{"formula": "O₂Sc₂Se", "sg": "No. 139", "case": "chlorine at the selenium position, 1 in 5", "xc": "r2SCAN", "ΔE_sub [eV]": -0.11}
{"formula": "CSi₃", "sg": "No. 160", "case": "(112̄0) surface, 6.8 Å film", "xc": "MACE-MPA-0 (machine-learned potential)", "surface energy γ [J/m2]": 0.99}
{"formula": "gallium aluminum arsenide Ga₂Al₃As₅", "sg": "No. 8", "case": "(112̄0) surface, 6.0 Å film", "xc": "LDA", "electron affinity [eV]": 5.00}
{"formula": "Zn-Pt compound ZnPt", "sg": "No. 198", "xc": "PET-OMat-S (machine-learned potential)", "volume per atom [A^3/atom]": 15.0, "experiment": "ZnPt (P4/mmm): volume 14.40 Å³/atom (diffraction)"}
{"formula": "MnFePtGa", "sg": "F-43m", "xc": "MACE-MPA-0 (machine-learned potential)", "remark": "without LO-TO splitting", "highest phonon wavenumber at q = 0 (without LO–TO splitting) [cm⁻¹]": 221}
{"formula": "hexagonal GeSb2Te4", "sg": "R-3m", "case": "(10-11) surface, 11.2 Å film", "xc": "PBE", "mean nearest-neighbor separation [Å]": 2.882, "slab thickness between the outermost nuclei [Å]": 11.51, "shortest interatomic contact [Å]": 2.724}
{"formula": "niobium carbide NbC", "sg": "No. 139", "case": "under +1.6% of biaxial strain in the (001) plane", "xc": "PBE", "cell parameter a [Å]": 3.221, "c [Å]": 4.456}
{"formula": "AgInSTe", "sg": "No. 160", "xc": "SevenNet-l3i5 (machine-learned potential)", "ΔH_f [eV/atom]": -0.25}
{"formula": "cadmium sulfide CdS", "sg": "No. 186", "case": "(101̄0) surface, 3.6 Å film", "xc": "PBEsol", "remark": "doubtful: it includes the strain energy of another functional's geometry", "surface energy γ [J/m2]": 0.32}
{"formula": "geikielite (MgO₃Ti)", "xc": "PBE", "cell parameter a [Å]": 5.096, "c [Å]": 14.03, "volumetric mass density [g/cm^3]": 3.793, "mean nearest-neighbor separation [Å]": 1.911, "shortest interatomic contact [Å]": 1.871, "experiment": "a = 5.07, c = 13.95 Å (geikielite), density 4 g/cm³"}
{"formula": "In₂SSe", "sg": "No. 164", "case": "nanosheet, 1 layer", "xc": "r2SCAN", "remark": "doubtful: it includes the strain energy of another functional's geometry", "ΔH_f [eV/atom]": -0.68}
{"formula": "lanthanum yttrium scandium oxide LaY₂ScO₆", "sg": "No. 146", "xc": "r2SCAN", "remark": "doubtful: it includes the strain energy of another functional's geometry", "ΔH_f [eV/atom]": -3.83}
{"formula": "Co₂HfNi₂Si₄Zr", "sg": "No. 12", "xc": "WC", "mean density of states in a window of roughly ±0.4 eV centred on E_F [states/eV per atom]": 0.655}
{"formula": "FeCl2", "sg": "R-3m", "case": "sheet, 3 layers", "xc": "PW91", "theoretical electronic band gap [eV]": 0.00}
{"formula": "pseudobrookite-type MgO₅Ti₂", "case": "(001) surface, 5.1 Å film", "xc": "PBE", "surface energy γ [J/m2]": 1.12}
{"formula": "Pt-Ni-Zn compound PtNiZn₂", "case": "film, in (110) orientation,, about 9 Å thick ({101} on the underlying tetragonal axes), with Pd for the outermost Ni", "xc": "PBEsol", "remark": "doubtful", "mean density of states in a window of roughly ±0.2 eV centred on E_F [states/eV per atom]": 0.323}
{"formula": "mercury zinc selenide HgZnSe₂", "sg": "No. 156", "case": "(112̄0) surface, 6.3 Å film", "xc": "LDA", "IP [eV]": 5.98}
{"formula": "In₃NP₂", "sg": "No. 156", "case": "(112̄0) surface, 5.9 Å film", "xc": "r2SCAN", "electron affinity [eV]": 4.43}
{"formula": "platinum telluride PtTe", "sg": "No. 166", "case": "antimony at the tellurium position, 7.14% Sb", "xc": "PBE+D3(BJ)", "cell parameter a [Å]": 3.965, "c [Å]": 19.63, "mean dopant–neighbour distance over the 3 closest atoms [Å]": 2.611, "per-atom volume change ΔV/V_0 [%]": -0.152}
{"formula": "magnesium cadmium zinc oxide MgCdZn₂O₄", "sg": "No. 6", "xc": "HSE06@PBE", "theoretical largest gap near E_F [eV]": 2.321, "theoretical occupied-unoccupied gap [eV]": 2.321}
{"formula": "YNbPd", "sg": "I4mm", "case": "(110) surface, 9.1 Å film", "xc": "PBE", "remark": "doubtful: it includes the strain energy of another functional's geometry", "surface energy γ [J/m2]": 1.27}
{"formula": "titanium cobalt gold germanide Ti₂CoAuGe₂", "sg": "No. 31", "case": "(100) surface, 5.7 Å film", "xc": "MACE-MPA-0 (machine-learned potential)", "surface energy γ [J/m2]": 1.61}
{"formula": "strontium lead hafnium oxide SrPbHf₂O₆", "sg": "No. 121", "xc": "PBE", "theoretical largest gap near E_F [eV]": 3.495, "theoretical occupied-unoccupied gap [eV]": 3.495}
{"formula": "GaAlN2", "sg": "Pmn21", "case": "(100) surface, 6.3 Å film", "xc": "PET-OMat-S (machine-learned potential)", "surface energy γ [J/m2]": 1.93}